Formula, Space group, Case, Method, Remark, Result, experiment
WSeTe, P-3m1, P-3m1 order with 0% unlike pairs, DFT-LDA, doubtful: it includes the strain energy of another functional's geometry, formation energy -0.31 eV per atom, -
rock-salt GeSe, Fm-3m, -, GGA-PBEsol, -, volume 21.5 Å³ per atom, GeSe (Pnma): volume = 22.57 Å³/atom (diffraction)
SiPdGe, P31m, -, GGA-PBE, -, density of states within about 0.2 eV of the Fermi level 0.392 states/eV per atom, -
Mn5Pd, "P-3m1, #164", -, GGA-PBEsol, -, density 9.517 g/cm³; mean distance to the nearest neighbour 2.398 Å; lattice constant a 2.517 Å; lattice constant c 24.24 Å; mean distance from the Mn site to its 12 nearest neighbours 2.479 Å, -
MgO4Zn3, "P3m1, #156", -2% (0001) biaxial strain, PET-OMat-S+D3(BJ) (machine-learned potential), -, volume 11.8 Å³ per atom, -
Hf2LaO7Sc, "C2, #5", -, GGA-PBEsol, -, shortest distance from O to its first shell of neighbours 1.952 Å; longest distance from O to its first shell of neighbours 2.278 Å, -
CdO4SnZn, "Pmma, #51", -, r²SCAN, without LO-TO splitting, highest zone-center phonon 697 cm⁻¹, -
MoTe2, -, "sheet, -1% biaxial strain in its plane", GGA-PBEsol, -, "energy relative to the unstrained cell 2.791 meV/atom; mean in-plane stress, positive in tension -1.167 N/m", -
sodium thallide, "Fd-3m, #227", -, SevenNet-l3i5 (machine-learned potential), -, volume 28.3 Å³ per atom, volume = 26.19 Å³/atom (diffraction)
Ag2Cu3NiSn2, Pm, +3% uniaxial strain along [001], GGA-PBEsol, -, "density of states within about 0.2 eV of the Fermi level 0.359 states/eV per atom; energy relative to the unstrained cell 4.014 meV/atom; uniaxial stress, positive in tension 2.677 GPa", -
AlGa2InSb4, "Pmm2, #25", at p = 2 GPa, r²SCAN, -, lowest optical phonon at the zone centre (negative if imaginary) 40.62 cm⁻¹, -
CSiW2, "R-3m, #166", -, revPBE, -, density of states within about 0.2 eV of the Fermi level 0.661 states/eV per atom; mean Fermi velocity 4.867 10⁵ m/s, -
Ti5VO10, Amm2, +2% biaxial strain in the (001) plane, GGA-PBEsol, -, magnetic moment 0.24 μB per atom, -
Ba2TiMoO6, Fm-3m, -, DFT-LDA, -, formation energy -3.17 eV per atom, -
Al4Cu3Ni5, "P3m1, #156", at p = 15 GPa, GGA-PBEsol, -, density of states within about 0.4 eV of the Fermi level 0.452 states/eV per atom, -
O6PbSrTi2, "P4/mmm, #123", -, WC, doubtful, electron effective mass 0.61 electron masses, -
niobium monophosphide, "I41md, #109", -2% (001) biaxial strain, GGA-PBEsol, -, lowest optical phonon at the zone centre (negative if imaginary) 186.8 cm⁻¹, -
Mg2O6SiSn, "R3, #146", "under uniaxial strain of +3.6% in the [0001] direction, other dimensions fixed", GGA-PBE, -, "energy relative to the unstrained cell 9.544 meV/atom; uniaxial stress, positive in tension 8.389 GPa", -
BiSbSe3, "Cm, #8", -, PBE+D3(BJ), -, density 6.916 g/cm³; mean distance to the nearest neighbour 2.841 Å; lattice constant a 7.084 Å; lattice constant b 12.26 Å; lattice constant c 9.705 Å; β of the conventional cell 104.1 °, -
potassium hexafluoroarsenate(V), "R-3, #148", -, GGA-PBE, -, calculated band gap 5.59 eV, -
Al5InN6, "P-3m1, #164", "+1.8% shear, axes [1-100] and [0001]", DFT-LDA, -, mean distance to the nearest neighbour 2.032 Å; shortest distance from N to its first shell of neighbours 1.998 Å; longest distance from N to its first shell of neighbours 2.255 Å, -
NiPdSi2, "Pmn21, #31", +1% (100) biaxial strain, GGA-PBE, -, "density of states within about 0.2 eV of the Fermi level 0.284 states/eV per atom; energy relative to the unstrained cell 1.203 meV/atom; mean in-plane stress, positive in tension 1.222 GPa", -
Fe2PdNi, Pmm2, -, EAM (force field), -, bulk modulus 144 GPa, -
MnFePtNi5, Imma, -, PET-OMat-S (machine-learned potential), -, transverse speed of sound in a polycrystal 2.969 km/s; elastic Debye temperature 431.8 K, -